First-principles data

formula	space group	system	method	result	experiment
Mg3Bi2	Pn-3m	-	PET-OMAD-S (machine-learned potential)	bulk modulus B0 37 GPa	Mg3Bi2 (trigonal CaAl2Si2-type, P-3m1): bulk modulus 37 GPa (300 K, equation of state fit to powder XRD)
M'-lutetium orthotantalate	P2/c	-	DFT-r2SCAN	E_f -3.55 eV/atom	-
lutetium(III) fluoride (LuF3)	P-3m1	-1.2% uniaxial strain along [0001]	DFT-r2SCAN	atomic volume 13.7 Å³/atom	-
TaNbRu2	P4/mmm	-	DFT-PBE	elastic stiffness constant C13 177.5 GPa; elastic stiffness constant C33 334.4 GPa; elastic stiffness constant C44 73.49 GPa; Drude plasma energy ħω_p averaged over directions 5.590 eV; intraband plasma frequency ωp (E ∥ ab) 5.666 eV; c-axis Drude plasma frequency 5.435 eV	-
In3Ga2P2As3	R3m	+1% biaxial strain in the (0001) plane	r²SCAN+rVV10	atomic volume 25.2 Å³/atom	-
GaAlAsSb	P3m1	-2% biaxial strain in the (0001) plane	optB88-vdW	atomic volume 26.1 Å³/atom	-
CuBiNF	P3m1	-	GW (G0W0@PBE)	computed band gap 0.57 eV	-
TiSnS4	-	2D sheet	DFT-PBE	mean NN distance 2.485 Å; height difference Δz between the highest and lowest atoms 2.901 Å; a-axis length 3.557 Å; b-axis lattice constant 6.295 Å; average distance from the Ti site to its 6 nearest neighbors 2.469 Å	-
berndtite (stannic sulfide)	P-3m1	-	vdW-DF-cx	atomic volume 22.7 Å³/atom	-
wurtzite cadmium(II) selenide	-	-	WC	computed band gap 0.51 eV	band gap 1.74 eV (hexagonal)
Fe3Co4Pt5	Pmmm	-	DFT-r2SCAN	electronic density of states near the Fermi level (within about 0.4 eV) 0.597 states/eV per atom; spin polarization near the Fermi level -50.24 %; maximum spin magnetic moment on a single atom 3.326 μB	-
MnNiSSe	Pmc21	-	RPBE	total magnetic moment per atom 0.76 Bohr magnetons per atom	-
ZrV5CN5	P3m1	-	DFT (LDA)	atomic volume 8.9 Å³/atom	-
face-centered cubic metallic silver	-	-	DFT-PBE	bulk modulus B0 91 GPa	bulk modulus 101 GPa (fcc, 298 K)
Sn2SiGeSe8	-	2D sheet, +2.4% biaxial strain in its plane	r²SCAN+rVV10	ionization potential 6.29 eV	-
SnSi2O6	C2	-	DFT-PBE	average electron effective mass 0.58 m₀	-